compound, space group, system, experiment, method, remark, formation energy [eV per atom]
delafossite YCuO2, R-3m, -, -, MACE-MPA-0 (machine-learned potential), -, -2.50
tantalum zirconium tungsten carbide (TaZrW2C4), P2/m, -, -, AM05, doubtful: it includes the strain energy of another functional's geometry, -0.34
Zr6RuTeSe, P-6, -, -, revTPSS, doubtful: it includes the strain energy of another functional's geometry, -0.72
uranium titanium oxide (UTi2O6), C2/m, -, "formation enthalpy -2978 kJ/mol, or -3.429 eV per atom (for the composition U₀.₉₇Ti₂.₀₃O₆, at 298 K, by oxide melt solution calorimetry)", r2SCAN meta-GGA, -, -3.51
La-Cu-Ga compound La2Cu6Ga, P-3m1, -, -, GGA-PBEsol, -, -0.17
C17H15PO4, P1, -, -, r²SCAN+D3(BJ), -, -0.27
3C-SiC, F-43m, -, "formation enthalpy -0.337 eV/atom (β, 298.15 K)", RPA@r²SCAN, -, -0.35
MoPdSe4, P21/c, -, -, SevenNet-0 (machine-learned potential), -, -0.32
Ac2HfN2Se2, I4/mmm, -, -, SevenNet-0 (machine-learned potential), -, -1.85
cesium niobium bromide (Cs2NbBr6), C2/m, -, -, r2SCAN meta-GGA, -, -1.68
Pd-Ni-Au compound Pd6NiAu, P4/mmm, FM state, -, WC, doubtful: it includes the strain energy of another functional's geometry, 0.01
Sr4Sb2Se, I4/mmm, -, -, vdW-DF2, -, -1.23
lead aluminum niobium oxide (Pb2AlNbO6), Fm-3m, -, -, WC, doubtful: it includes the strain energy of another functional's geometry, -2.27
C15 ZrZn2, Fd-3m, -, formation enthalpy -148 kJ/mol (298 K), DFT-LDA, doubtful: it includes the strain energy of another functional's geometry, -0.31
tungsten indium oxide (WInO4), Cmmm, -, -, GGA-PBEsol, -, -1.87
Sr-Ca-Mg compound SrCa4Mg, P4/mmm, -, -, MACE-MPA-0 (machine-learned potential), -, -0.02
Ta-Zn-Al compound Ta2Zn3Al3, Pmmm, -, -, HSE06 hybrid DFT, doubtful: it includes the strain energy of another functional's geometry, -0.21
CaPtGe2, R-3m, -, -, r2SCAN meta-GGA, -, -0.72
KNaZnCdBiSb, P3m1, -, -, PET-OMAD-S (machine-learned potential), -, -0.25
W-Cd compound WCd6, Fm-3m, -, -, PET-OMAD-S (machine-learned potential), -, 0.26
Ta-W-Ag compound TaW2Ag, Fm-3m, -, -, RPA@r²SCAN, -, 0.68
Ta-Ru compound Ta7Ru, I4/mmm, -, -, PET-OMat-S (machine-learned potential), -, -0.13
SnCd4Se2Te3, R3m, -, -, PET-MAD-S 1.6 (machine-learned potential), -, -0.47
Sc3VC2P2, P-3m1, -, -, r2SCAN meta-GGA, -, -0.94
magnesium scandium zirconium oxide (MgSc2ZrO6), R3, -, -, MS0, -, -3.56
nickel gallium germanide (Ni4GaGe3), R3, -, -, SevenNet-l3i5 (machine-learned potential), -, -0.26
CaBAsO5, P3121, -, -, MACE-MPA-0 (machine-learned potential), -, -2.32
Hg2Mg2SSe3, P3m1, -, -, GGA-PBEsol, -, -0.72
M'-YTaO4, P2/c, -, "formation enthalpy -2067 kJ/mol (M' monoclinic, powder, 298 K, oxide melt solution calorimetry with literature oxide enthalpies)", SevenNet-0+D3(BJ) (machine-learned potential), -, -3.35
Au-Pd-In compound AuPd4In, Cmmm, -, -, vdW-DF-cx, doubtful: it includes the strain energy of another functional's geometry, -0.28
Pd-Co-Sn compound Pd4Co3Sn2, C2/m, -, -, r2SCAN meta-GGA, doubtful: it includes the strain energy of another functional's geometry, -0.14
Nb-Ga-Sn compound Nb6GaSn, Pm-3, -, -, AM05, -, -0.20